CoSn2 (No. 140) was studied in vdW-DF3-opt1, where its computed bandgap equals 0.0 eV.
Cs2Cu2Cl2IBr (No. 38) (under uniaxial strain of +4.5% in the [001] direction) was studied in GLLB-SC, where its computed bandgap equals 3.8 eV.
Pb5SSe3Te (No. 160) was studied in PBE0-1/3, where its computed bandgap equals 1.7 eV.
Within PBEsol+D3, KRbTl2O2 (No. 8) (-1.6% isotropic strain within the (010) plane) is found to have a computed bandgap of 1.1 eV.
Within HSE06 hybrid DFT, SbGaO3 (No. 54) is found to have a computed bandgap of 2.7 eV.
Within AM05, AlBN2 (No. 160) (under uniaxial strain of +1.5% in the [0001] direction) is found to have a computed bandgap of 2.8 eV.
Within r2SCAN0, H2SeCl (No. 1) (at 8 GPa) is found to have a computed bandgap of 4.0 eV.
Within DD-r2SCANH, CaNiF6 (No. 148) (under uniaxial strain of +4.5% in the [1-100] direction) is found to have a computed bandgap of 6.7 eV.
Hf2ZrS2Se2Te2 (No. 12) was studied in HSE06+D3(BJ), where its computed bandgap equals 0.0 eV.
ZrPd2Au (Fmmm) was studied in rev-vdW-DF2, where its computed bandgap equals 0.0 eV.
Within MN15, InAlN2 (P3m1) is found to have a computed bandgap of 3.7 eV. As measured, Al0.5In0.5N (alloy, wurtzite, P63mc) has an optical gap of 2.56 eV (film, sputtered on sapphire, degenerate n-type 10^20-10^21 cm-3, Burstein-Moss shifted).
AgMgBi (No. 216) (at 3 GPa) was studied in HSE03, where its computed bandgap equals 0.0 eV.
Within HSE12s, CuNb2S5O (No. 1) (under uniaxial strain of +3% in the [010] direction) is found to have a computed bandgap of 0.0 eV.
Cu7Ge (No. 225) (shear strain of +0.75% between the [110] and [001] directions) was studied in HSE06 hybrid DFT, where its computed bandgap equals 0.0 eV.
Within TASK, PbHgZn2S4 (No. 160) is found to have a computed bandgap of 1.7 eV.
Heusler MnFe2Si (under uniaxial strain of -1.5% in the [001] direction) was studied in r2SCAN+SOC, where its computed bandgap equals 0.0 eV.
NbP2 (No. 12) (+1% isotropic strain within the (001) plane) was studied in HSE06 hybrid DFT, where its computed bandgap equals 0.0 eV.
Mg2Rh (C2/c) was studied in mBEEF, where its computed bandgap equals 0.0 eV.
ScGa4AlAs6 (No. 156) (keeping the ScGa4AlP6 lattice) was studied in DFT (PBEsol), where its computed bandgap equals 0.7 eV.
Within HSE06 hybrid DFT, MgCdS2 (R-3m) is found to have a computed bandgap of 2.3 eV.
Within TPSSh, In4As3P (Cm) is found to have a computed bandgap of 0.5 eV.
Within DFT (PBEsol), Zn2GeSiN4 (No. 82) is found to have a computed bandgap of 2.5 eV.
wurtz-stannite Ag2CdSiS4 was studied in B1WC, where its computed bandgap equals 2.1 eV. Experimentally, it has a band gap of 2.56 eV (powder, diffuse reflectance).
In5GaAs3PSb2 (No. 1) was studied in DFT (PBEsol), where its computed bandgap equals 0.0 eV.